Calculated properties

compound; symmetry; theory; remark; atomic volume [A^3/atom]; experiment
AlInO₃; Cm; DFT (PBE); -; 11.9; -
RuMoSi; F-43m; DFT (PBEsol); -; 15.8; -
CoRuTa₂; P4/mmm; PET-OMat-S (machine-learned potential); not the ground state; 15.3; -
Co₂LaB₂; I4/mmm; DFT (PBE); -; 13.3; -
ZrGe₂SiO₈; Pm; DFT (PBEsol); -; 9.8; -
HfZrS4; P21/m; PBE+D3(BJ); -; 21.7; -
ordered ZnSe₀.₂₅Te₀.₇₅; Cm; Stillinger-Weber (force field); -; 26.9; -
CuAu-ordered Al₀.₅In₀.₅As; P-4m2; LAK; -; 26.5; -
ordered Ge₁.₅Sn₁.₅N₄; Pm; MACE-MPA-0 (machine-learned potential); -; 14.8; -
rutile GeO₂; P4₂/mnm; SevenNet-l3i5 (machine-learned potential); -; 9.7; volume 9.21 Å³/atom (diffraction)
chalcopyrite AlAgSe₂; -; PBE+D3(BJ); -; 24.7; volume 23.83 Å³/atom (diffraction)
Pd₂Ni₃Co₂Fe; Pm; MACE-MPA-0 (machine-learned potential); -; 12.4; -
Ti2Ag; I4/mmm; EAM (force field); -; 17.9; -
NbTaNa₂O₆; Amm2; SevenNet-0+D3(BJ) (machine-learned potential); -; 16.7; -
ferroelectric LiNbO3; R3c; PET-OMat-S (machine-learned potential); -; 11.1; volume 10.55 Å³/atom (diffraction)
TaNbCTe; Imm2; PET-MAD-S 1.6 (machine-learned potential); -; 16.6; -
Ni₃Pt₂PdGe₂Si; Pm; RPBE; -; 14.1; -
Se2S; C2; DFT (LDA); -; 21.8; -
ScGaO3; Cm; MACE-MPA-0+D3(BJ) (machine-learned potential); -; 11.4; -
ZnHgSTe; P3m1; Stillinger-Weber (force field); -; 26.6; -
Al₃Ru₂; I4/mmm; PET-OMat-S (machine-learned potential); -; 13.8; -
ordered Zn₀.₅Cd₀.₅Te; P-4m2; DFT (r2SCAN); -; 31.5; -
La₂SSe₂; P-6m2; DFT (PBE); -; 35.1; -
ScMg₂; P6₃/mmc; DFT (r2SCAN); -; 23.7; -
NbBiBa₂O₆; I4/m; optB88-vdW; -; 16.2; -
GeSb₂Te₄; R3m; rev-vdW-DF2; -; 31.2; -
Ta₄SnCa₃O₁₄; R-3m; SevenNet-0 (machine-learned potential); -; 13.5; -
NiCoFe; P3m1; EAM (force field); -; 11.2; -
Ga3AlN4; Pmc21; PET-OMAD-S+D3(BJ) (machine-learned potential); -; 11.0; -
Ga2Al3As5; Cm; DFT (PBEsol); doubtful: it relaxed to a cell whose proportions differ from the given one's by over 8%; 22.8; -
Al₂CdSO₃; R-3m; DFT (PBEsol); -; 12.3; -
ordered Al₀.₇₅Ga₀.₂₅P; P-43m; DFT (LDA); -; 19.9; -